{"compound": "Sb5AsTe3", "space_group": "#156", "method": "r²SCAN+rVV10", "theoretical density [g cm⁻³]": 6.43, "energy relative to the most stable decomposition products [meV per atom]": 20, "cohesive energy Ec [eV atom⁻¹]": 2.78, "total DOS at the Fermi energy [per eV per atom]": 0.05}
{"compound": "LiBiO2(OH)2", "space_group": "#12", "system": "scheme: MBD-FI, parts: layers", "method": "HSE06 without dispersion (on r²SCAN+rVV10's structures)", "E_exf (HSE06, no dispersion) [meV/Å^2]": 28.4}
{"compound": "Nb6Tc7Al", "space_group": "R-3", "system": "(07-72) surface", "method": "r²SCAN", "electron work function [eV]": 4.0}
{"compound": "potassium barium bismuth iodide (KBa2BiI2)", "space_group": "#164", "system": "neutral V_I defect", "method": "r²SCAN+rVV10", "vacancy-induced Δμ_tot [Bohr magnetons]": 1}
{"compound": "Hf-Ni compound HfNi3", "space_group": "#139", "method": "r²SCAN, from the Fermi surface", "average plasma frequency [eV]": 3.22}
{"compound": "palladium vanadium fluoride (PdV2F12)", "space_group": "#4", "method": "r²SCAN+U+rVV10", "bulk modulus K [GPa]": 24}
{"compound": "Mg2ZnBN3", "space_group": "#194", "method": "r²SCAN", "theoretical density [g cm⁻³]": 3.28, "energy relative to the most stable decomposition products [meV per atom]": 6, "cohesive energy Ec [eV atom⁻¹]": 4.50}
{"compound": "langbeinite-type Rb2Mg2W3O12", "method": "r²SCAN", "E_form [eV atom⁻¹]": -2.5}
{"compound": "Mg3SbN", "space_group": "Pm-3m", "method": "r²SCAN+rVV10", "E_form [eV atom⁻¹]": -0.8}
{"compound": "AgIn5Hf2(BO3)8", "space_group": "#2", "method": "r²SCAN", "magnetic moment per atom [μ_B/atom]": 0.0}
{"compound": "Sc-Au-Ga compound ScAu2Ga", "space_group": "#194", "method": "r²SCAN", "V/N [Å³ per atom]": 18}
{"compound": "Ba7In4HfTa4O24", "space_group": "#160", "method": "r²SCAN", "calculated band gap Eg [eV]": 3.0}
{"compound": "scandium cobalt silicide (ScCoSi)", "space_group": "#129", "method": "r²SCAN", "remark": "the magnetic order is undecided", "maximum local magnetic moment [Bohr magnetons]": 0.22, "μ_0M_s [T]": 0.00, "unsigned degree of spin polarisation at EF [%]": 0.00, "energy gain of the FM state over the most stable alternative spin configuration [meV per magnetic atom]": -1}
{"compound": "Ta2NbOs2", "space_group": "I4/mmm", "system": "(105) surface", "method": "r²SCAN", "γ_surf [J/m^2]": 2.3}
{"compound": "Pu2C3-type lanthanum sesquicarbide", "method": "r²SCAN", "magnetic moment per atom [μ_B/atom]": 0.0}
{"compound": "RbSrLa(PO4)2", "space_group": "#172", "method": "r²SCAN", "bulk modulus K [GPa]": 87}
{"compound": "gamma-indium(III) selenide", "method": "HSE06+D3", "magnetic moment per atom [μ_B/atom]": 0.0}
{"compound": "zinc silicate phase IV", "method": "r²SCAN", "V/N [Å³ per atom]": 12, "measured": "Zn2SiO4 (R-3): volume 12.46 Å³/atom (diffraction)"}
{"compound": "MgFe2O4 (magnesium ferrite)", "space_group": "#166", "method": "r²SCAN+U+rVV10", "V/N [Å³ per atom]": 11, "measured": "MgFe2O4 (P4122): volume 9.98 Å³/atom (diffraction)"}
{"compound": "NiPt17S36", "space_group": "P2/m", "method": "r²SCAN+rVV10", "bulk modulus K [GPa]": 50}
{"compound": "bismuth scandium oxide (BiScO4)", "space_group": "#109", "method": "r²SCAN", "V/N [Å³ per atom]": 13}
{"compound": "Sc3Pt", "space_group": "P63/mmc", "system": "(20-21) surface", "method": "r²SCAN", "electron work function [eV]": 3.5}
{"compound": "Pt3Ga3Ge4", "space_group": "Im-3m", "method": "r²SCAN", "E_form [eV atom⁻¹]": -0.3}
{"compound": "orthorhombic La2TiO5(010) surface", "method": "r²SCAN+U", "γ_surf [J/m^2]": 0.9}